Calculated properties

formula, space group, system, observed, functional, result
Zr3Te4F4, P3m1, -, -, HSE06, theoretical band gap 1.00 eV
PtBi2O2Br4, C2/m, -, -, r2SCAN+rVV10, theoretical band gap 1.30 eV
LiNa5Si2O7, P1, -, -, r²SCAN, E_f -2.40 eV atom⁻¹
V3B4C, R-3m, -, -, GGA-PBE, cell volume per atom 8.1 Å3/atom
marcasite-type copper diselenide, -, -, "formation enthalpy -43.1 kJ/mol, or -0.149 eV per atom (at 298 K, by calorimetry)", r²SCAN, E_f -0.13 eV atom⁻¹
K2Mn3S4, P2/c, element: Mn, -, r2SCAN+U+V, mean U_LR (r2SCAN) 5.06 eV; average metal–ligand intersite Hubbard V from linear response (r2SCAN) 0.18 eV
bismuth bromide (BiBr3), P213, -, -, GGA-PBE, net magnetic moment μ 0.00 μB per atom
NbLi3Te4, P-43m, -, -, r²SCAN, net magnetic moment μ 0.00 μB per atom
FeMgCsTe3, Cmcm, -, -, r2SCAN+rVV10, largest atomic magnetic moment 3.49 μB; saturation magnetisation μ_0M_s 0.00 T; ferromagnetic stabilization energy relative to the lowest competing magnetic order -237 meV per magnetic atom
CdMg4BaP4, P-3m1, -, -, r²SCAN, density 3.46 g cm⁻³; atomisation energy per atom 3.17 eV atom⁻¹
CrCsF3, I4/mcm, -, -, HSE06, theoretical minimum direct energy gap 4.31 eV
FeNbF6, Fm-3m, -, -, GGA-PBE, largest atomic magnetic moment 3.36 μB; saturation magnetisation μ_0M_s 0.26 T; modulus of the electron spin polarization P(EF) 100 %; ferromagnetic stabilization energy relative to the lowest competing magnetic order 76 meV per magnetic atom
PuH3, I4/mmm, -, -, r²SCAN, largest atomic magnetic moment 4.36 μB; saturation magnetisation μ_0M_s 0.00 T; modulus of the electron spin polarization P(EF) 0.0 %; ferromagnetic stabilization energy relative to the lowest competing magnetic order -7 meV per magnetic atom
Al2Co3BaO7, Cm, -, -, r2SCAN+U, net magnetic moment μ 0.23 μB per atom
AlNi2RbO6, P-31m, -, -, HSE06, theoretical minimum direct energy gap 3.45 eV
La2MgTiO6, P21/c, -, -, r²SCAN, high-frequency dielectric constant ε∞ (r2SCAN) 4.81